Calculated properties

We ran PET-OMAD-S (machine-learned potential) on PbSnSeTe (space group #160) and found that its G_VRH is 16.85 GPa, its E_VRH is 44.94 GPa, its elastic tensor component C11 is 70.43 GPa, its elastic tensor component C12 is 21.13 GPa, its elastic tensor component C13 is 42.99 GPa and its elastic tensor component C33 is 51.31 GPa.
We ran DFT (PBEsol) on CaAl2Si2-type BaCd₂As₂ (space group #164) and found that its cell length a is 4.507 Å, its c is 7.620 Å, its D_calc is 6.344 g/cm3 and its mean nearest-neighbour distance is 2.840 Å. Experimentally, it has a = 4.516 Å (powder, Guinier X-ray diffraction).
When nitratine (sodium nitrate) (space group #167) (pressurized to 2.5 GPa) is calculated with DFT (PBEsol) (remark: without LO-TO splitting), the highest-frequency Γ mode without LO–TO splitting is 1432 cm^-1. When NaNO3 (R-3c) is measured, the highest zone-centre phonon is 1384 cm⁻¹ (powder, film, micro-Raman).
When TiTaCN (space group #123) is calculated with r2SCAN meta-GGA (remark: doubtful: it includes the strain energy of another functional's geometry), the ΔE_f is -1.21 eV per atom.